Simulation summary

1. rhombohedral INaO₃ (space group R3c): G0W0 with spin-orbit coupling computed band gap 4.90 eV
2. tetragonal Ca₂MgO₇Si₂ (space group P4̄2₁m): an optimally tuned hybrid computed band gap 8.04 eV; vs measured: optical gap 7.0 eV (roughly, between 10 K and room temperature, from the excitation spectra of Eu²⁺)
3. monoclinic LiPS₂ (space group C2/c): HSE06+D3 computed band gap 2.71 eV
4. CaC2O2N2 (space group R-3): HSE06 computed band gap 6.06 eV
5. MgFe2B2 (space group I4/mmm): r2SCAN computed band gap 0.00 eV
6. triclinic Br₄Cl₄GaI (space group P1): HSE06 computed band gap 2.68 eV
7. CsWO2(AsO4) (space group Fddd): DD-r2SCANH with spin-orbit coupling computed band gap 6.39 eV
8. rhombohedral I₂SeSn₂ (space group R3̄m): DD-r2SCANH with spin-orbit coupling computed band gap 1.10 eV
9. rhombohedral Ir₁₅Li₂Mo₃ (space group R3̄m): PBEsol computed band gap 0.00 eV
10. orthorhombic InNb₂O₅ (space group Cmmm): r2SCAN computed band gap 0.00 eV
11. hexagonal Cl₂FK (space group P6̄m2): an optimally tuned hybrid computed band gap 7.57 eV
12. monoclinic Cu₂P₂SSe (space group P2₁): HSE06 computed band gap 1.51 eV
13. CsYSe2 (space group R-3m): HSE06 computed band gap 2.63 eV
14. tetragonal BrI₂Te (space group P4̄2₁m): r2SCAN+D4 computed band gap 1.58 eV
15. tetragonal CaH₈Os (space group P422): HSE06 computed band gap 2.95 eV
16. triclinic F₈Hg₃O₂Ta₂ (space group P1̄): r2SCAN+rVV10 computed band gap 1.72 eV